Formula	Space group	Case	Functional	Result	measured
WTa3CsSi8N16	P-6m2, hexagonal	-	DFT (r2SCAN)	calculated bandgap 0.15 eV	-
Zr2BeB3	R-3	-	DFT (r2SCAN)	B_0 207 GPa	-
ordered InAs0.8P0.2	I-4, tetragonal	-	the study of doping limits (r²SCAN, against HSE06's band edges)	E_F − E_V at the p-type doping limit -0.49 eV; E_C − E_F at the n-type doping limit -1.24 eV	-
SiTeO5	C2/c, monoclinic	-	DFT (r2SCAN)	enthalpy of formation -1.80 eV/atom	-
Zn3Ni2La(30-31) slab	P6/mmm, hexagonal	no spin	DFT (r2SCAN)	workfunction 3.63 eV	-
cubic perovskite PaRbO3	-	-	hybrid DFT (HSE06)	calculated bandgap 4.97 eV	-
Be2Sn3Se3S3Br4	P2/m	-	DFT (r2SCAN)	volume per atom 31.0 Å3/atom	-
ZrYGe2	P2_1/m, monoclinic	-	DFT (r2SCAN)	enthalpy of formation -0.91 eV/atom	-
yttria	Pbcn, orthorhombic	-	DFT (r2SCAN)	volume per atom 14.1 Å3/atom	Y2O3 (Ia-3): volume 14.90 Å³/atom (295 K, diffraction)
Ga9Ni2Sc3	Immm, orthorhombic	-	DFT (r2SCAN)	calculated bandgap 0.00 eV	-
Bi3AsTe3	P2_1/m, monoclinic	-	r²SCAN+rVV10	volume per atom 33.4 Å3/atom	-
Zr11C10O2	P-3m1	-	DFT (r2SCAN)	net magnetic moment μ 0.00 μ_B/atom	-
AlPaBr4Cl3F	P1	-	DFT (r2SCAN)	net magnetic moment μ 0.00 μ_B/atom	-
YNa2IO6	P2_1/c, monoclinic	-	DFT (r2SCAN)	mass per unit volume 4.75 g/cm3; E_compound − E_competing phases -39 meV per atom; crystal binding energy relative to isolated atoms 4.31 eV/atom	-
ScYN2	R-3m, rhombohedral	-	hybrid DFT (HSE06)	net magnetic moment μ 0.00 μ_B/atom	-
Cu3PSe3S	Cm, monoclinic	-	DFT (r2SCAN)	volume per atom 19.6 Å3/atom	-